First-principles data

- trigonal lanthanum yttrium oxide (space group P3m1), superlattice with 3/3 periodicity: PET-OMat-S (machine-learned potential) volume 15.2 Å³/atom
- trigonal Si2CGe (space group P3m1): HSEsol+SOC volume 14.9 Å³/atom
- tetragonal CaYNO (space group P4/mmm): GGA-PBEsol volume 14.0 Å³/atom
- tetragonal Cd4HgSeTe4 (space group I-4m2): DFT-LDA volume 32.0 Å³/atom
- IrRh3 (space group I4/mmm): r2SCAN meta-GGA volume 13.8 Å³/atom
- LiNbO3-type magnesium metasilicate: r2SCAN meta-GGA volume 8.4 Å³/atom [measured: MgSiO3 (Pbca): volume = 10.40 Å³/atom (diffraction)]
- orthorhombic Ba2Zn4Bi3P (space group C222), -1.5% biaxial strain parallel to (001): HSE06 hybrid DFT volume 26.0 Å³/atom
- rhombohedral arsenic triselenide (space group R-3m), +2.4% biaxial strain parallel to (0001): optPBE-vdW volume 24.9 Å³/atom [measured: unstrained As2Se3 (P21/c): volume = 25.62 Å³/atom (diffraction)]